DFT results

r²SCAN gives La5Ru3In2 (I213) an In quadrupolar coupling constant C$_{Q}$ (absolute value) of 202 MHz and an In NQR frequency ν$_{NQR}$ (highest line) of 33.6 MHz.
r²SCAN+rVV10 predicts that C$_{16}$H$_{28}$Cl$_{2}$F$_{6}$P$_{2}$Pd (No. 2) has a cell volume per atom of 9.8 Å³ per atom.
r²SCAN gives CaAg$_{2}$Ga$_{3}$ (No. 191) an absorption cross section per particle volume (C$_{abs}$/V) for a small sphere immersed in water, 400 to 700 nm of 17 μm²/μm³ and an absorption cross section per particle volume (C$_{abs}$/V) for a small sphere immersed in water, 700 to 1350 nm of 3.2 μm²/μm³.
r²SCAN+rVV10 gives BaHf$_{4}$Se$_{8}$ (No. 166) an imaginary dielectric function ε$_{2}$ (interband only) at 3 eV of 4.9 and an imaginary dielectric function ε$_{2}$ (interband only) at 5 eV of 5.5.
r²SCAN gives Y$_{3}$RuPt$_{2}$ (No. 123) a reflectance (λ = 450 nm) of 43 %, a reflectance (λ = 550 nm) of 52 %, a reflectance (λ = 633 nm) of 62 % and a reflectance (λ = 650 nm) of 62 %.
r²SCAN gives LaPdZnGe$_{2}$ (No. 119) an imaginary dielectric function ε$_{2}$ (interband only) at 3 eV of 15 and an imaginary dielectric function ε$_{2}$ (interband only) at 5 eV of 11.
r²SCAN gives Sr3In4Ga2 (C2/m) (remark: metallic, and in good metals electrons carry most of the heat) a K/μ of 1.48, a longitudinal sound velocity of 3.67 km s⁻¹, a S-wave velocity V$_{S}$ of 2.19 km s⁻¹, an average speed of sound of 2.42 km s⁻¹, a Debye temperature of 235 K and a lower limit of lattice thermal conductivity of 0.48 W m⁻¹ K⁻¹.
r²SCAN predicts that GeO$_{2}$ (No. 87) has a theoretical lowest direct bandgap of 3.80 eV. Measurements on GeO2 (rutile, P42/mnm) find a band gap of 4.68 eV (10 K, optical absorption).
GW (G0W0 from r²SCAN) gives KOsF$_{6}$ (No. 148) a theoretical lowest direct bandgap of 5.60 eV, a renormalisation factor Z at the valence-band maximum of 0.80 and a quasiparticle residue at the bottom of the conduction band of 0.81.
r²SCAN predicts that Ni2Rh3 (C2/m) has a site-resolved magnetic moment (Ni) of 0.95 μB.
r²SCAN+U gives UPuO$_{4}$ (No. 166) a U-site μ$_{spin}$ magnitude (incl. SOC) of 0.98 μB, a Pu-site μ$_{spin}$ magnitude (incl. SOC) of 4.19 μB and a net spin magnetic moment including spin–orbit interaction of 5.77 μB per formula unit.
r²SCAN gives AgPS (No. 62) a single-crystal elastic constant C44 of 27.5 GPa, a single-crystal elastic constant C55 of 24.5 GPa and a single-crystal elastic constant C66 of 4.9 GPa.
r²SCAN predicts that Gd$_{2}$VO$_{4}$(AsO$_{4}$) (No. 119) has an As quadrupolar coupling constant C$_{Q}$ (absolute value) of 24.8 MHz and an As NQR frequency ν$_{NQR}$ (highest line) of 12.4 MHz.
r²SCAN gives K$_{3}$NpF$_{6}$ (No. 14) an E_above_hull of 44 meV/atom, a cohesive energy of the solid of 4.62 eV atom⁻¹, a calculated density of 3.97 g/cc and a formation energy E$_{f}$ calculated with spin–orbit coupling (SOC) of -3.373 eV atom⁻¹.
r²SCAN+rVV10 gives Cs$_{2}$TlSn$_{2}$Br$_{7}$ (No. 139) an average Bader volume of Cs of 41.8 Å3, an average Bader volume of Tl of 38.8 Å3, an average Bader volume of Sn of 21.7 Å3 and an average Bader volume of Br of 41.6 Å3.
r²SCAN predicts that V$_{4}$Mn$_{5}$Ru (No. 123) has a number of electrons in occupied 3d states per V atom of 3.9, an occupied V 3d band center relative to the Fermi level of -1.88 eV, a number of electrons in occupied 3d states per Mn atom of 5.8, an occupied Mn 3d band center relative to the Fermi level of -2.46 eV, a number of electrons in occupied 4d states per Ru atom of 7.5 and an occupied Ru 4d band center relative to the Fermi level of -2.66 eV.
r²SCAN shifted to the HSE06 gap predicts that LiIrPbH$_{6}$ (No. 216) has an absorption threshold for vertical transitions at α = 10 μm⁻¹ of 4.50 eV, a coefficient of direct absorption for 589 nm light of 0.00 per μm and a maximum theoretical PV efficiency for a 0.5-micrometer-thick absorber (direct absorption only) of 5.8 %.
r²SCAN+rVV10 predicts that La$_{3}$NbSb$_{5}$ (No. 193) has a cell volume per atom of 27.6 Å³ per atom.
r²SCAN predicts that FePd$_{9}$Sn$_{2}$ (No. 123) has a single-crystal elastic constant C11 of 218 GPa, a single-crystal elastic constant C12 of 151 GPa, a single-crystal elastic constant C13 of 148 GPa, a single-crystal elastic constant C33 of 219 GPa, a single-crystal elastic constant C44 of 78.8 GPa and a single-crystal elastic constant C66 of 76.3 GPa.
r²SCAN gives PdPuO$_{4}$ (No. 14) a distance between the nearest palladium and oxygen atoms of 2.00 Å and a distance between the nearest plutonium and oxygen atoms of 2.03 Å.
r²SCAN gives LaRh$_{2}$Pt (No. 166) a N(E$_{F}$) including spin-orbit coupling of 0.51 per eV per atom and a cohesive energy including spin-orbit coupling of 5.62 eV atom⁻¹.
r²SCAN gives Ag$_{2}$ScZr$_{2}$S$_{6}$ (No. 162) a cell volume per atom of 20.7 Å³ per atom.
r²SCAN gives RhGa$_{3}$ (No. 136) a number of electrons in occupied 4d states per Rh atom of 8.4, an occupied Rh 4d band center relative to the Fermi level of -3.78 eV, a number of electrons in occupied 4s states per Ga atom of 1.1, an occupied Ga 4s band center relative to the Fermi level of -6.83 eV, a number of electrons in occupied 4p states per Ga atom of 1.9 and an occupied Ga 4p band center relative to the Fermi level of -4.15 eV.
r²SCAN predicts that GdTa$_{3}$O$_{9}$ (No. 11) has a single-crystal elastic constant C11 of 260 GPa, a single-crystal elastic constant C12 of 53.7 GPa, a single-crystal elastic constant C13 of 122 GPa, a single-crystal elastic constant C22 of 392 GPa, a single-crystal elastic constant C23 of 34.0 GPa and a single-crystal elastic constant C33 of 261 GPa.
r²SCAN gives Zr$_{2}$Pd$_{3}$ (No. 139) an imaginary dielectric function ε$_{2}$ (interband only) at 3 eV of 13 and an imaginary dielectric function ε$_{2}$ (interband only) at 5 eV of 13.
r²SCAN+rVV10 predicts that Hg$_{3}$Te$_{3}$SO$_{12}$ (No. 2) has a Bader partial charge averaged over Hg sites of 1.18 e, a Bader partial charge averaged over Te sites of 2.40 e, a Bader partial charge averaged over S sites of 4.04 e and a Bader partial charge averaged over O sites of -1.23 e.
r²SCAN gives alpha-cadmium sulphate a number of electrons in occupied 4d states per Cd atom of 10, a normalized first moment of the occupied Cd 4d projected density of states about the VBM of -5.99 eV, a number of electrons in occupied 3p states per S atom of 1.2, a normalized first moment of the occupied S 3p projected density of states about the VBM of -6.05 eV, a number of electrons in occupied 2p states per O atom of 5.0 and a normalized first moment of the occupied O 2p projected density of states about the VBM of -2.89 eV.
r²SCAN predicts that Sc3AsP2 (P-3m1) has a mean imaginary part of the interband dielectric function from 800 to 2500 nm of 8.0.
r²SCAN gives Nb$_{3}$Mo$_{3}$Si$_{2}$ (No. 155) a product of resistivity and electron mean free path along the least favourable axis of 20.8 ×10⁻¹⁶ Ω m².
r²SCAN predicts that InGa3Al (C2/m) has a cell volume per atom of 20.2 Å³ per atom.
r²SCAN gives ScFe$_{4}$P$_{2}$ (No. 136) a free-carrier plasma energy without interband screening of 3.03 eV, a minimum Drude plasma frequency over polarization directions of 2.70 eV, a position of the lowest plasmon resonance of 19.51 eV, a LSPR quality factor −ε′/ε″ (λ = 633 nm) of 0.11, a solar absorptance α$_{s}$ (opaque) of 44 % and a visible light transmittance of a 10 nm film of 29 %.
r²SCAN gives Ba$_{2}$Sr$_{2}$Zn$_{3}$ (No. 166) a distance between the nearest strontium and zinc atoms of 3.28 Å and a distance between the nearest barium and zinc atoms of 3.44 Å.